Calculated properties

Calculations on the Sn$_{Zr}$ defect in ZrGe$_2$O$_6$ [C2/c] (substitution level 1/4) with HSE06 (remark: doubtful: it includes the strain energy of another functional's geometry) yield a substitution energy of 6.1 eV.
Calculations on a neutral Ni vacancy in Ba4Ni [Fdd2] (30-atom cell) with r2SCAN+rVV10 yield a DOS near E$_F$ (about ±0.4 eV) of 1.032 states/eV per atom.
Calculations on the (100) face of HgCdSSe [Pmn2$_1$] (thickness t = 4.2 Å) with PBEsol yield a surface formation energy of 0.2 J m⁻².
Calculations on Ca substituting for Sr in SrSnO3 [Imma] (1 in 6) with r2SCAN yield a unit-cell edge length a of 5.721 Å, a b lattice parameter of 8.041 Å, a c-axis length of 5.744 Å, an average nearest-neighbor distance at the 5-coordinate dopant site of 2.444 Å and a volume change per atom of -0.899 %.
With HSE06, we obtain for Na$_7$KO$_4$ [P3m1] (remark: doubtful) a hole effective mass (harmonic mean over directions) of 1.921 m_0.
Calculations on the Lu$_{Pd}$ defect in δ-Al$_3$Pd$_2$ (substitution level 1/12) with SOGGA yield a substitution energy of 3.4 eV.
With PBEsol, we obtain for Li substituting for Cu (next to 2 Al, 6 Cu, 2 Nb and 2 Ta) in TaNbCu3Al3 [P4mm] (1 in 12) a substitution energy of 0.7 eV.
Calculations on Rb2AgCl7 [C2/m] with r2SCAN yield a unit-cell edge length a of 11.62 Å, a b lattice parameter of 6.920 Å and a c-axis length of 8.706 Å.
Calculations on a neutral Sc-on-Zn antisite (site 1 of 2) in Sc4Zn3Al [R-3m] (32-atom cell, from the pure elements) with PBEsol yield an energy of formation of 1.9 eV.
Calculations on the Sb$_{Te}$ defect (site 2 of 4) in MoWS$_2$Te$_2$ [Pm] (substitution level 1/8) with r2SCAN+rVV10 yield a substitution energy of 1.2 eV.
With r2SCAN+rVV10, we obtain for the (001) face of A15 elemental iron [Pm-3n] (thickness t = 9.4 Å) a magnetization M of 2.8 μB/atom.
With r2SCAN+rVV10, we obtain for the (100) face of Bi$_2$Co$_2$TaSc [Pmn2$_1$] (thickness t = 8.6 Å) an E$_{vac}$ − E$_{VBM}$ of 4.2 eV.
With r2SCAN+SOC, we obtain for the (010) surface of TiTaMo2 [Cmcm] (8.9 Å film) a calculated bandgap of 0.0 eV.
With LDA, we obtain for Ge$_3$Te$_4$ [R-3m] an average volume per atom of 26 Å^3/atom.
With LDA, we obtain for the Ge$_{In}$ defect in AlInP$_2$ [I-42d] (substitution level 1/8) a calculated widest DOS gap near the Fermi level E$_F$ of 0.772 eV and a calculated HOMO-LUMO gap of 0.000 eV. Measurements on In0.5Al0.5P (zincblende random alloy, F-43m) find a smallest direct gap of 2.6 eV (film, low-temperature optical absorption).
With rev-vdW-DF2, we obtain for the (11-20) face of cesium dibromoiodate(I) [R-3m] (thickness t = 6.4 Å) an E$_{vac}$ − E$_{VBM}$ of 6.4 eV.
Calculations on the Mn$_{Ni}$ defect (site 1 of 4) in Ni$_7$Pt$_3$Fe$_4$ [P4/mmm] (doped with 14.3% manganese) with v2-sregTM yield a DOS near E$_F$ (about ±0.4 eV) of 0.962 states/eV per atom, a spin polarization near the Fermi level of -35.98 %, a cell spin magnetic moment of 18.77 μ_B and a highest spin moment of any atom of 3.043 μ_B.
Calculations on Si$_4$C$_3$Ge [Amm2] with r2SCAN+D3(BJ) yield a DOS near E$_F$ (about ±0.4 eV) of 0.097 states/eV per atom.
Calculations on Bi$_2$GaHf$_6$ [P-62m] with TASK yield a DOS near E$_F$ (about ±0.2 eV) of 0.264 states/eV per atom.
Calculations on the (101) surface of ScTi2Ga4 [I4/mmm] (16.6 Å film) with PBEsol yield a DOS near E$_F$ (about ±0.2 eV) of 0.875 states/eV per atom.
With r2SCAN, we obtain for the (100) face of YLaMg [I4mm] (thickness t = 3.7 Å) a DOS near E$_F$ (about ±0.2 eV) of 1.985 states/eV per atom.
Calculations on the (11-20) face of silver monochloride [R3m] (thickness t = 8.4 Å) with PBEsol yield an E$_{vac}$ − E$_{VBM}$ of 6.5 eV. Experimentally, AgCl (Fm-3m) has an ionisation energy of 7.55 eV (UPS).
With PBEsol, we obtain for Pt substituting for Pd (11-fold site) in Pd5AuAs [P4/mmm] (1 in 20) a substitution energy of 0.2 eV.
Calculations on Ga$_2$NiRhLa [P4/nmm] with PBEsol yield a compression modulus of 119 GPa.
Calculations on PtPdPTe$_3$ [C2/m] with HSE12 (remark: doubtful: it includes the strain energy of another functional's geometry) yield an energy of mixing ΔE$_{mix}$ (reference states: Pd$_2$PTe$_3$ and Pt$_2$PTe$_3$, both in space group P-3m1) of 4.982 meV per atom.
With HISS, we obtain for the P$_{Se}$ defect (next to 1 Hf and 2 Ta) in TaHf$_2$TiSe$_8$ [C2/m] (substitution level 1/24) a DOS near E$_F$ (about ±0.4 eV) of 0.237 states/eV per atom.
With r2SCAN+D3(BJ), we obtain for the (101) face of Au$_3$Zr$_2$Mg [P4/mmm] (thickness t = 11.9 Å) a DOS near E$_F$ (about ±0.2 eV) of 0.789 states/eV per atom.
Calculations on In$_2$ZnPdIr$_2$TiHf$_2$ [Amm2] with PET-MAD-S 1.6 (machine-learned potential) yield a compression modulus of 145 GPa.
With PBEsol, we obtain for the Ge$_{In}$ defect (site 3 of 4) in In$_7$P$_6$As [Imm2] (substitution level 1/14) a calculated widest DOS gap near the Fermi level E$_F$ of 0.242 eV and a calculated HOMO-LUMO gap of 0.000 eV.
With PBEsol, we obtain for a neutral O interstitial in In5As2Sb3 [C2/m] (30-atom cell, from the pure elements) an energy of formation of -1.7 eV.
Calculations on PbCdO$_3$ [R-3] with r2SCAN (remark: doubtful: the gap is so narrow that the bands may be inverted) yield an average electron effective mass of 0.12 m_0.
With HSE06, we obtain for the neutral As$_{In}$ defect (site 4 of 7) in In$_7$P$_4$As$_3$ [Cm] (42-atom cell, μ$_i$ = μ$_i$(pure element)) (remark: doubtful: it includes the strain energy of another functional's geometry) an energy of formation of 2.2 eV.